| compound | symmetry | system | lab value | method | volume [Å³ per atom] |
|---|---|---|---|---|---|
| CaY2SbN | P4/mmm, No. 123 | - | - | r2SCAN meta-GGA | 22 |
| gold antimonide (AuSb2) | Pnnm, No. 58 | - | AuSb2 (Fm-3m): volume = 24.57 Å³/atom (diffraction) | r2SCAN meta-GGA | 27 |
| HfCrSi2C4 | P3m1, No. 156 | - | - | DFT (PBEsol) | 12 |
| 4H-SiC | - | external pressure of 10 GPa | SiC (R3m) at ambient pressure: volume = 10.34 Å³/atom (diffraction) | GFN1-xTB (tight binding) | 11 |
| palladium cadmium phosphide (Pd5CdP) | P4/mmm, No. 123 | - | - | SevenNet-0 (machine-learned potential) | 16 |
| Ba2HfTiRh2Sb4 | C222, No. 21 | - | - | AM05 | 26 |
| indium aluminum phosphide (In3AlP4) | R3m, No. 160 | - | - | MACE-MPA-0 (machine-learned potential) | 25 |
| Zn8SeTe7 | P-4m2, No. 115 | - | - | PBEsol+D3(BJ) | 26 |
| Al5N4P | Imm2, No. 44 | - | - | DFT (PBEsol) | 12 |
| cesium sulfide (CsS) | P-6m2, No. 187 | - | CsS (Immm): volume = 43.97 Å³/atom (diffraction) | HSE06 hybrid DFT | 40 |
| SrZn3Ag2 | P6/mmm | - | - | r2SCAN meta-GGA | 20 |
| In2BaCl2Br2 | C2/m, No. 12 | - | - | rVV10 | 36 |